NaAgCl2 (P4/mmm), (110)-oriented surface, t_film = 8.3 Å by HSE06@PBE => theoretical band gap 3.01 eV
Ta2O5 (C2/m), (001)-oriented surface, t_film = 13.8 Å by HSE06@PBE => theoretical band gap 4.00 eV; vs lab value: bulk Ta2O5 (phase not stated): band gap 3.9 eV
In2SeS (R3m), 2D sheet, 2 ML by PBE => theoretical band gap 1.16 eV
K2PtC2, slab model of the (11-20) surface, slab thickness of about 10 Å, indexed in the ordered cell, K atoms nearest the surface replaced with Na by HSE06@PBE => theoretical band gap 1.16 eV
GaAl (Pm) by r²SCAN => theoretical band gap 0.00 eV
BaHg (Pm-3m), (110) surface, 8.7 Å film by PBEsol => theoretical band gap 0.00 eV; vs lab value: bulk BaHg (CsCl type, Pm-3m): band gap 0 eV (a metal, no gap)
B2 CsI, (110)-oriented surface, t_film = 19.1 Å by PBE => theoretical band gap 3.55 eV; vs lab value: bulk CsI (Pm-3m): band gap 6.2 eV
akimotoite (MgSiO3) (R-3) by HSE06@PBE => theoretical band gap 8.15 eV; vs lab value: MgSiO3 (enstatite, Pbca): band gap 8.8 eV (300 K, normal-incidence specular reflectance)
MoWPt3Au3 (I4mm) by PBEsol => theoretical band gap 0.00 eV
CrGeTe2 (P-3m1), (10-10)-oriented surface, t_film = 10.8 Å by PBE => theoretical band gap 0.00 eV
B2Al2P3As (Amm2) by HSE06 => theoretical band gap 1.21 eV
AlB4As5 (R3m) by PBEsol => theoretical band gap 0.00 eV
Ag2Ti3TeP6O24 (R3) by PBEsol => theoretical band gap 2.06 eV
Li2TaNbO6 (R3) by HSEsol => theoretical band gap 4.90 eV
Sn4GeS3Te2 (R3m), (010)-oriented surface, t_film = 8.3 Å by HSE06 => theoretical band gap 1.23 eV
Ti2NbVO8 (C222) by PBE => theoretical band gap 0.00 eV